First-principles data

DFT (r2SCAN) gives CsB3H8 [Cmcm] a ΔHf of -0.28 eV/atom.
hybrid DFT (HSE06) predicts that PbLuAgF6 [Imm2] has a ΔHf of -2.91 eV/atom.
hybrid DFT (HSE06) gives LuOF [Pnma] a ΔHf of -3.90 eV/atom.
DFT-PBEsol predicts that La2O3 [Pnma] has a ΔHf of -3.39 eV/atom. As measured, La2O3 (P-3m1) has a formation enthalpy of -1797 kJ/mol.
DFT-PBE predicts that Hf2Ni7 [C2/m] has a ΔHf of -0.46 eV/atom. In the lab, it shows a formation enthalpy of -396.9 kJ/mol (298 K, direct synthesis calorimetry).
DFT (r2SCAN) gives SrCuBi [P63/mmc] a ΔHf of -0.64 eV/atom.
hybrid DFT (HSE06) predicts that MnCr4VS8 [P2/m] has a ΔHf of -1.15 eV/atom.
r2SCAN+rVV10 gives RbBO2 [Cmc21] a ΔHf of -2.43 eV/atom. Experiment gives RbBO2 (R-3c) a formation enthalpy of -971 kJ/mol (298 K).
DFT (LDA) predicts that RuPd2 [P-3m1] has a ΔHf of 0.07 eV/atom.
DFT-PBE gives Ca2AsI [R-3m] a ΔHf of -1.42 eV/atom.
r2SCAN+U gives cubic double perovskite Sr2CrRuO6 a ΔHf of -2.47 eV/atom.
r2SCAN+rVV10 gives Rb2CuInCl6 [R3] a ΔHf of -1.66 eV/atom.
DFT (r2SCAN) gives KCo4O8 [R3m] a ΔHf of -1.30 eV/atom.
r2SCAN+rVV10 predicts that CuPt2AuS3 [Imma] has a ΔHf of -0.28 eV/atom.
r2SCAN+rVV10 predicts that Rb4HgCl6 [Im-3m] has a ΔHf of -1.86 eV/atom.
DFT (r2SCAN) gives Mg5Mn2O8 [Immm] a ΔHf of -2.66 eV/atom.
DFT (r2SCAN) predicts that Cs2CuRhI6 [Fm-3m] has a ΔHf of -0.81 eV/atom.
DFT (r2SCAN) gives NaBa2LuO2(O2)2 [C2] a ΔHf of -2.36 eV/atom.
r2SCAN+rVV10 gives RbFeZnAs2 [I-4m2] a ΔHf of -0.43 eV/atom.
DFT (r2SCAN) gives Er2Au2In [P4/mbm] a ΔHf of -0.93 eV/atom.
DFT (r2SCAN) gives Sr2AlOsO6 [Cmmm] a ΔHf of -2.56 eV/atom.
DFT-PBE gives CsBaLuI6 [P312] a ΔHf of -1.56 eV/atom.
r2SCAN+rVV10 predicts that Ti2N2IBr [P2/c] has a ΔHf of -1.52 eV/atom.
r2SCAN+rVV10 predicts that BaSb2O4 [C2/c] has a ΔHf of -1.99 eV/atom.